Formula, Space group, System, Functional, Remark, Calculated least direct gap [eV], observed
sillenite Bi12GeO20, -, -, r2SCAN0, -, 5.08, -
rocksalt barium oxide, -, at the r²SCAN equilibrium geometry, HSE06 with spin-orbit coupling, -, 3.28, "smallest direct gap = 3.98 eV (NaCl type, single crystal, 2 K, direct gap at X point)"
BaO5Tm2Zn, Pnma, -, HSEsol, 4f levels left out, 4.70, -
SrIn2O4 (strontium indate), Pnma, at the r²SCAN equilibrium geometry, mTASK, -, 3.81, band gap = 3.6 eV (tunnel structure)
Sb2O3 (antimony trioxide), Fd-3m, -, DFT (PBE), -, 3.59, "Sb2O3 (orthorhombic, Pccn): optical gap = 3.3 eV"
wurtzite magnesium telluride, P63mc, structure from r2SCAN with the rVV10 vdW correction, QSGW, -, 4.63, "band gap = 3.49 eV (β, wurtzite, direct)"
Tm2S3, Ia-3, on the r2SCAN structure, G0W0 from PBE, 4f levels left out, 3.62, -
defect chalcopyrite cadmium thiogallate, -, -, r2SCAN0, -, 4.33, "smallest direct gap = 3.25 eV (thiogallate, 300 K, forbidden transition, optical)"
TiOBr (titanium oxybromide), Pmmn, r2SCAN+U+rVV10 relaxed structure, B3LYP, -, 2.51, "optical gap = 2.0 eV (roughly, between 4 and 300 K, by optical transmittance, on a single crystal)"
AgPd(IO3)3, P-1, -, HSE06+D3, -, 3.48, -
lorándite AsS2Tl, -, structure from r2SCAN with the rVV10 vdW correction, HSE06 with spin-orbit coupling, -, 2.29, band gap = 1.8 eV (lorandite)
PrAlO3, R-3c, -, DFT (PBE), 4f levels left out, 4.15, -
Ga4Se7Sn, Pc, structure from r2SCAN with the rVV10 vdW correction, DD-RSH-CAM with spin-orbit coupling, -, 3.05, "band gap = 2.55 eV (monoclinic, single crystal)"
YbCl2 (ytterbium(II) chloride), Pbca, -, revPBE, -, 0.88, -
AlLiO6Si2, C2/c, -, B3LYP, -, 7.90, -
CdS4Tm2 thiospinel, -, -, HSE06+D3, 4f levels left out, 2.10, "optical gap = 2.4 eV (spinel, approximate, optical absorption)"